Calculated properties

Crystal, Space group, Method, Result, expt.
YOsB4, No. 55, DFT-r2SCAN, states at the Fermi level 0.14 per eV per atom, -
AcZnAsO, P4/nmm, DFT-r2SCAN, calculated band gap 0.69 eV, -
Ba3In9Sn2, No. 71, DFT-r2SCAN, volume 30.4 Å³ per atom, -
Dy4RhIn, No. 216, DFT-r2SCAN, plasma frequency 1.31 eV; rms Fermi velocity 1.93 ×10⁵ m/s; resistivity times mean free path 60.2 ×10⁻¹⁶ Ω m², -
Zr2PtGe2, No. 127, DFT-r2SCAN, nearest neighbours (Ge–Ge) 2.48 Å; nearest neighbours (Pt–Ge) 2.56 Å; nearest neighbours (Zr–Ge) 2.74 Å, -
KNaMg2Sb2, P4mm, r²SCAN+rVV10 shifted to the HSE06 gap, refractive index at long wavelengths 2.80; electronic permittivity 7.87; refractive index at 589 nm 3.32; birefringence at long wavelengths 0.068; birefringence at 589 nm 0.010; onset of direct absorption at 1 per μm 1.73 eV, -
Cs2USBr5, I4mm, r²SCAN+U, mean electron effective mass 6.10 electron masses, -
BaMnP2S8, P-3, DFT-r2SCAN, mean Bader charge (Ba) 1.56 e; mean Bader charge (Mn) 1.34 e; mean Bader charge (P) 1.51 e; mean Bader charge (S) -0.74 e, -
Ni4CoFeS8, F-43m, DFT-r2SCAN, interband ε2 (3 eV) 9.7; interband ε2 (5 eV) 2.7, -
C12H30N4O4, No. 2, r²SCAN+rVV10, elastic constant (C11) 48.3 GPa; elastic constant (C12) 18.2 GPa; elastic constant (C13) 9.9 GPa; elastic constant (C22) 37.0 GPa; elastic constant (C23) 16.2 GPa; elastic constant (C33) 20.4 GPa, -
ZnNiFe4O8, No. 160, r²SCAN+U, "electrons per atom (filled shells, Zn 3d) 9.9; band centre from the valence band top (filled shells, Zn 3d) -4.63 eV; electrons per atom (filled shells, Ni 3d) 8.2; band centre from the valence band top (filled shells, Ni 3d) -2.54 eV; electrons per atom (filled shells, Fe 3d) 5.7; band centre from the valence band top (filled shells, Fe 3d) -5.94 eV", -
C4H14Br2N2O, C2/c, r²SCAN+rVV10, volume 9.3 Å³ per atom, "volume 9.75 Å³/atom (295 K, diffraction)"
HfCu2Ga2, I4/mmm, DFT-r2SCAN, interband ε2 (3 eV) 11; interband ε2 (5 eV) 11, -
C9H12O5, No. 4, r²SCAN+rVV10, mean Bader charge (C) 0.55 e; mean Bader charge (H) 0.07 e; mean Bader charge (O) -1.17 e, -
Ba3PdGa3, No. 63, DFT-r2SCAN, nearest neighbours (Ga–Ga) 2.48 Å; nearest neighbours (Pd–Ga) 2.74 Å; nearest neighbours (Ba–Pd) 3.08 Å; nearest neighbours (Ba–Ga) 3.41 Å, -
MgNiPd14, No. 38, r²SCAN+SOC, "orbital moments (spins along c, Ni) 0.065 μB; orbital moments (spins along b, Ni) 0.075 μB", -